| compound | space group | system | method | remark | highest zone-center phonon [cm⁻¹] | measured |
|---|---|---|---|---|---|---|
| AlSiS | R-3m, rhombohedral | - | rev-vdW-DF2 | without LO-TO splitting | 512 | - |
| AsOF | P-1, triclinic | - | HSE06+D3 | without LO-TO splitting | 726 | - |
| η-AuSn4 | Ccce, orthorhombic | -1.5% uniaxial strain parallel to [100] | MACE-MPA-0 (machine-learned potential) | without LO-TO splitting | 121 | - |
| Zr4TiAg | P4/mmm, tetragonal | - | PBEsol | without LO-TO splitting | 222 | - |
| ScIr3 | Pm-3m, cubic | keeping the TiIr3 lattice | r2SCAN | without LO-TO splitting | 289 | - |
| In2Sb | P63/mmc | on the lattice of In2Bi | PBEsol | without LO-TO splitting | 105 | - |
| V2FePd5 | I4/mmm, tetragonal | keeping the Co2FePd5 lattice | r2SCAN | doubtful: the run may have ended in a false, metastable or unconverged electronic or spin state; without LO-TO splitting | 257 | - |
| GeSbTe3 | R3m, rhombohedral | -2.4% uniaxial deformation along [1-100], cell otherwise fixed | rVV10 | without LO-TO splitting | 175 | - |
| Ca3SbIBr2 | P4/mmm, tetragonal | - | r2SCAN | without LO-TO splitting | 231 | - |
| Sn6Si3Ge | R3m, rhombohedral | P = 6 GPa | PBEsol | without LO-TO splitting | 393 | - |
| NbTe2 | P63/mmc | - | optB88-vdW | without LO-TO splitting | 246 | NbTe2 (monoclinic distorted 1T, C2/m): highest zone-centre phonon = 254.1 cm⁻¹ (Raman spectroscopy) |
| PdAu2Zn2 | R-3m, rhombohedral | biaxially strained by -1.5% in the (0001) plane | r2SCAN | without LO-TO splitting | 194 | - |
| θ-alumina | C2/m, monoclinic | P = 3 GPa | r2SCAN | without LO-TO splitting | 861 | Al2O3 (corundum, R-3c) at ambient pressure: highest zone-centre phonon = 751 cm⁻¹ (ceramic, Raman backscattering) |
| ScZr3O | Pm-3m | - | LDA | without LO-TO splitting | 486 | - |
| W5Mo4 | I4/mmm, tetragonal | P = 10 GPa | PBEsol | without LO-TO splitting | 265 | - |
| LaFe2C2 | I4/mmm, tetragonal | biaxially strained by +4.5% in the (001) plane, cell otherwise fixed | MACE-MPA-0 (machine-learned potential) | without LO-TO splitting | 539 | - |